DFT results

| compound | symmetry | measured | theory | result |
|---|---|---|---|---|
| niobium dioxide (NbO2) | Pa-3, cubic | NbO2 (I41/a): volume 11.69 Å³/atom (diffraction) | PBEsol | average volume per atom 10.6 Å³/atom |
| LaSi6 | Cmcm, orthorhombic | - | PET-OMat-S (machine-learned potential) | lowest zone-center optical phonon frequency (negative if imaginary) 38.19 1/cm |